Within MACE-MPA-0 (machine-learned potential), cubic Cs2MoZnF6 (space group Fm-3m, No. 225) is found to have an elastic constant C11 of 29.45 GPa, an elastic constant C12 of 11.02 GPa and an elastic constant C44 of -0.89 GPa.
cubic LuFeTe3 (space group Pm-3m, No. 221) was studied in PET-OMat-S (machine-learned potential), where its elastic constant C11 equals 31.20 GPa, its elastic constant C12 equals 42.03 GPa and its elastic constant C44 equals -8.48 GPa.
In2GaSb3 (space group Imm2) was studied in MACE-MPA-0 (machine-learned potential), where its bulk modulus equals 44 GPa.
Within GGA-PBEsol, cubic Pb2ZrNbO6 (space group Fm-3m, No. 225) ((001) plane strained biaxially by +2.4%, remaining dimensions unchanged) is found to have a density of states within about 0.2 eV of the Fermi level of 0.394 states/eV per atom, an energy relative to the unstrained cell of 19.04 meV/atom and a mean in-plane stress, positive in tension of 9.070 GPa.
Cd2SnO4 (space group Fd-3m) was studied in SevenNet-l3i5 (machine-learned potential), where its formation energy equals -1.2 eV/atom.
hexagonal EuCo2Al9 (space group P6/mmm, No. 191) (external pressure of 5 GPa) was studied in GGA-PBEsol, where its largest spin moment on one atom equals 6.724 μB.
Within PET-OMat-S (machine-learned potential), ε-FeSi-type nickel monosilicide (-1% strain applied along the [001] axis) is found to have a volume of 11 Å³/atom. Experimentally, unstrained NiSi (Pnma) has a volume of 12.15 Å³/atom (diffraction).
Within GW (G₀W₀@PBE), 2H-gallium(III) phosphide ((0001) plane strained biaxially by +1.5%, remaining dimensions unchanged) is found to have a calculated smallest direct gap of 1.883 eV. In the lab, GaP (P63mc) shows a band gap of 2.19 eV (nanostructure, film, 10 K, photoluminescence excitation).
Within LDA+SOC, Sn3Si5Ge8 (space group Pmm2) (remark: doubtful: it includes the strain energy of another functional's geometry) is found to have a formation energy of 0.1 eV/atom.
Within rev-vdW-DF2, SiSSe (space group P3m1) is found to have a formation energy of -0.5 eV/atom.
Within GGA-PBEsol, tetragonal Ni3Al5 (space group P4/mmm, No. 123) ((001) plane strained biaxially by +2%, remaining dimensions unchanged) is found to have a mean distance to the nearest neighbour of 2.559 Å, a shortest distance from Al to its first shell of neighbours of 2.504 Å and a longest distance from Al to its first shell of neighbours of 2.768 Å.
Within GGA-PBEsol, cubic molybdenum antimonide (space group Im-3m, No. 229) is found to have a formation energy of -0.1 eV/atom.
Within GGA-PBEsol, Pb3ZnTaP4 (space group P-43m) (at 8 GPa) is found to have a volume of 24 Å³/atom.
A two-dimensional crystal of silicon phosphide (strained -2% along both in-plane axes) was studied in r²SCAN, where its mean distance to the nearest neighbour equals 2.246 Å, its height between the outermost atoms equals 4.753 Å, its shortest distance from Si to its first shell of neighbours equals 2.244 Å and its longest distance from Si to its first shell of neighbours equals 2.353 Å.
orthorhombic lead(II) sulfate (space group Pmn21, No. 31) was studied in SevenNet-0 (machine-learned potential), where its formation energy equals -1.5 eV/atom. When PbSO4 (anglesite, Pnma) is measured, the formation enthalpy is -919.94 kJ/mol (298 K).
body-centered cubic nickel was studied in LAK, where its calculated band gap equals 0.0 eV. In the lab, Ni (Fm-3m) shows a band gap of 0 eV (a metal, no gap).
Within DFT-LDA, cubic Mo4GaSe8 (-0.8% biaxial strain parallel to (001)) (remark: doubtful: the smearing may have much effect on the result) is found to have a largest spin moment on one atom of 0.000 μB.
Within GGA-PBEsol, cubic lithium selenide (space group Fm-3m, No. 225) (external pressure of 4 GPa) is found to have a lattice constant a of 5.767 Å, a density of 3.216 g/cm³, a mean distance to the nearest neighbour of 2.497 Å and a mean distance from the Se site to its 8 nearest neighbours of 2.497 Å. Experiment gives Li2Se (Fm-3m) at ambient pressure a = 6.017 Å (295 K) and a density of 2.91 g/cm³.
antiperovskite Sc3InN was studied in GGA-PBE, where its density of states within about 0.2 eV of the Fermi level equals 0.495 states/eV per atom.
rock-salt ScN (space group Fm-3m) was studied in AM05, where its bulk modulus equals 208 GPa. In experiments on it, the bulk modulus is 221 GPa (powder, synchrotron XRD in a diamond anvil cell to 53.9 GPa).
rutile niobium dioxide was studied in vdW-DF-cx, where its formation energy equals -2.7 eV/atom. Experiment gives it a formation enthalpy of -797 kJ/mol (rutile type).
Within DFT-LDA, Y2Ga2AlInN6 (space group P1) (+0.75% uniaxial strain along [001]) is found to have a mean electron effective mass of 0.38 m_e.
Within WC, trigonal magnesium germanium nitride (space group P3m1, No. 156) (remark: doubtful: the gap is so narrow that the bands may be crossed or inverted) is found to have a calculated band gap of 0.1 eV. In experiments on MgGeN2 (Pna21), the band gap is 4.28 eV (film, optical transmittance).
trigonal Cd3HgSeSTe2 (space group P3m1, No. 156) was studied in r2SCAN+D3(BJ) (remark: doubtful: it includes the strain energy of another functional's geometry), where its formation energy equals -0.5 eV/atom.
In2Ga3As3Bi2 (space group R3m) was studied in DFT-LDA, where its density of states within about 0.2 eV of the Fermi level equals 0.171 states/eV per atom.
Within MACE-MPA-0 (machine-learned potential), trigonal MgZn3S2Se2 (space group P3m1, No. 156) (-2.25% strain applied along the [0001] axis) is found to have an energy relative to the unstrained cell of 3.343 meV/atom and a uniaxial stress, positive in tension of -2.053 GPa.
Within PBE+D3(BJ), MoBr3 (space group P63/mcm) (+1.6% biaxial strain in the (10-10) plane, other dimensions held) is found to have a mean distance to the nearest neighbour of 2.588 Å, a shortest distance from Mo to its first shell of neighbours of 2.588 Å and a longest distance from Mo to its first shell of neighbours of 2.590 Å.
Within PET-OMat-S (machine-learned potential), cubic AgGaSi (space group F-43m, No. 216) is found to have a volume of 19 Å³/atom.
Within r2SCAN+D3(BJ), rhombohedral ordered GaSe0.5S0.5 (space group R3m, No. 160) is found to have a calculated band gap of 1.7 eV.
ScY3O6 (space group R3) was studied in GGA-PBEsol, where its density equals 5.008 g/cm³, its mean distance to the nearest neighbour equals 2.157 Å, its lattice constant a equals 5.646 Å, its lattice constant c equals 14.69 Å and its mean distance from the Y site to its 6 nearest neighbours equals 2.274 Å.
Within non-SCC DFTB+LJ (tight binding), a sheet of MoS2 (-0.8% uniaxial strain in its plane, at right angles to a shortest lattice vector) is found to have a lowest optical phonon at the zone centre (negative if imaginary) of 479.0 cm⁻¹.
monoclinic arsenic selenide (space group C2/m, No. 12) (uniaxial ε_[001] = +2%, ε⊥ = 0) was studied in HSE06@PBE (remark: doubtful: the k-points may have missed a band edge, or a crossing of bands), where its calculated band gap equals 1.0 eV. Experimentally, unstrained As2Se3 (amorphous) has an optical gap of 1.73 eV (optical absorption and reflectivity).